Computed values

Calculations on AlZnAsS (Cc, no. 9) with the study of doping limits (r2SCAN, against HSE06's band edges) yield a p-type doping limit above the valence-band top of 0.63 eV, a n-type doping limit below the conduction-band bottom of 0.90 eV and a lower doping limit of 0.63 eV.
With r2SCAN+rVV10, we obtain for MgCs<sub>4</sub>Se<sub>3</sub> (P-1, no. 2) a volume of 38 Å³/atom.
Calculations on cadmium(II) selenide (CdSe) (C2/m, no. 12) (without spin polarization) with HSE06 yield a volume of 23 Å³/atom. Measurements on CdSe (P63mc) find a volume of 28.05 Å³/atom (diffraction).
Calculations on the (01-12) surface of NdCuO2 (R-3m) (against: GaAs) with r2SCAN+rVV10 (remark: 4f levels left out) yield a semilocal ionisation energy of 4.67 eV and a semilocal electron affinity of 2.03 eV.
With an estimate of Ce³⁺'s light (r2SCAN+U ΔSCF and a learned potential's force constants, scaled to measurement), we obtain for YKCs<sub>2</sub>H<sub>4</sub>F<sub>2</sub> (I4/mmm, no. 139) an estimated energy of Ce³⁺'s 5d-4f emission of 1.84 eV.
With r2SCAN+rVV10, we obtain for ZnNi<sub>2</sub>Sr<sub>2</sub> (P-3m1, no. 164) a shear modulus of 15 GPa and a Young's modulus of 40 GPa.
Calculations on CeOs2 (Fd-3m) with r2SCAN yield a bulk modulus of 220 GPa.
Calculations on Be2TeS (Pna21) with HSE06 yield a computed least direct gap of 3.66 eV.
With r2SCAN+rVV10, we obtain for Ga<sub>13</sub>Cs<sub>3</sub>As<sub>10</sub> (Pm-3, no. 200) an energy of formation of -0.4 eV/atom.
Calculations on a (211)-oriented surface of Zn<sub>7</sub>Ru<sub>8</sub>NiSb<sub>8</sub> (Fm-3m, no. 225) (without spin polarization) with r2SCAN+rVV10 yield a surface energy of 1.6 J/m2.
Calculations on SeS<sub>3</sub> (P2<sub>1</sub>, no. 4) with r2SCAN+rVV10 yield a density of 2.70 g/cm³, an energy above competing phases of 51 meV/atom and a cohesive energy of 2.93 eV/atom. As measured, SeS3 (phase not stated) has a density of 2.44 g/cm³.
With HSE06, we obtain for Al<sub>5</sub>Sc<sub>4</sub>YLa<sub>5</sub>SiO<sub>23</sub>N (C2, no. 5) a computed least direct gap of 3.70 eV, a computed band gap with spin-orbit coupling of 3.67 eV, a density of 4.97 g/cm³ and an energy above competing phases of 26 meV/atom.
With PBEsol, we obtain for a (11-20)-oriented surface of Zr<sub>5</sub>CSb<sub>3</sub> (P6<sub>3</sub>/mcm, no. 193) a work function of 4.2 eV.
Calculations on the (0001) surface of Na2PtAl2 (R-3m) with r2SCAN yield a surface energy of 0.2 J/m2.
Calculations on CsY3Bi2Se2 (R-3m) with r2SCAN+rVV10 yield a bulk modulus of 47 GPa.
With r2SCAN, we obtain for eta-Sn<sub>4</sub>Au (Ccce, no. 68) an energy of formation of 0.0 eV/atom. Measurements on Sn4Au (η, PtSn4 type, Aea2) find a formation enthalpy of -39.5 kJ/mol.